At the r²SCAN level, wurtzite InN [P63mc] shows a volume of 15.6 Å³/atom. Experiment gives it a volume of 15.39 Å³/atom (diffraction).
At the MS2 level, HgCuH2O2 [#115] shows a density of states within about 0.2 eV of the Fermi level of 0.173 states/eV per atom.
At the MS2 level, WHfCN [#160] shows a density of states within about 0.2 eV of the Fermi level of 0.294 states/eV per atom and a mean Fermi velocity of 6.861 10⁵ m/s.
According to GGA-PBEsol, α-quartz SiO2 [P3221] (+1% uniaxial strain along [11-20]) has a calculated smallest direct gap of 5.970 eV. Measurements on unstrained SiO2 (P42/mnm) find an optical gap of 8.75 eV (single crystal, 290 K, optical absorption threshold).